Within r²SCAN, the (111) surface of Hf3Nb2B6 (Cmmm) is found to have a surface energy σ of 3.02 J m-2. Within r²SCAN, K3ZnF5 (P4/mmm) is found to have an E_f of -2.88 eV/atom. Ba2BiPuO6 (C2/m) was studied in r²SCAN, where its average volume per atom equals 16.9 Å³/atom. Within r²SCAN, SnS:N (N_N = 10^16 cm⁻³, T_growth = 500 °C, anion share = 0) is found to have a log10 of the hole concentration in cm⁻³ of 19.34, an E_A − E_V of 0.00138 eV, a log10 of the compensating charge concentration in cm⁻³ of 14.71 and a supersaturation Δμ of 0.0584 eV. Si: the Si(001) surface with 2 Cl and 2 H added, structure abbc45 was studied in PBEsol, where its net change in energy since the start equals -1.61 eV. In the lab, AgTaO(SeO3)2 (Cmcm) shows a volume of 13.96 Å³/atom (293 K, diffraction). Within r²SCAN+rVV10, AgTaO(SeO3)2 (Cmcm) is found to have an average volume per atom of 13.7 Å³/atom. MoS2: monolayer MoS2 with 2 O and 1 H added, and 1 Mo removed, structure 202725 was studied in PBEsol, where its net change in energy since the start equals -4.38 eV. A (010) slab of La2IrGe2 (Cmcm) was studied in r²SCAN+rVV10, where its surface energy σ equals 0.68 J m-2. Ni12Sn3Te2 (I4mm) (wavelength: 633, thickness: 10) was studied in r²SCAN, where its b* value equals 15, its chroma in the L*a*b* color space equals 15, its fraction of incident solar radiation absorbed by a flat surface equals 36 %, its visible light transmittance of a film 10 nm thick equals 31 %, its spectral bandwidth of optical hyperbolicity equals 0.00 eV and its reflectance contrast between polarisations at 633 nm equals 1 points. LaPt3P (P4/nmm) was studied in r²SCAN, where its net spin moment equals 0.00 Bohr magnetons per atom. strontium yttrium oxide (Fd-3m) was studied in r²SCAN, where its E_f equals -3.60 eV/atom. RaCaSbH (P4/nmm) was studied in HSE, where its calculated minimum direct energy gap equals 1.25 eV.